SrPdAuSiGe (No. 5) / HSE / volume: 19.8 Å³ per atom
Mg2Pt (No. 140) / GGA-PBEsol / formation energy: -0.67 eV per atom; vs measured: formation enthalpy -196 kJ/mol (at 298 K, by solution calorimetry)
CaMnRhP2 (I-4m2) / LDA / lowest optical phonon at the zone centre (negative if imaginary): 192.0 cm⁻¹
MoAlO4 (No. 65) / MGGAC / density of states within about 0.2 eV of the Fermi level: 0.170 states/eV per atom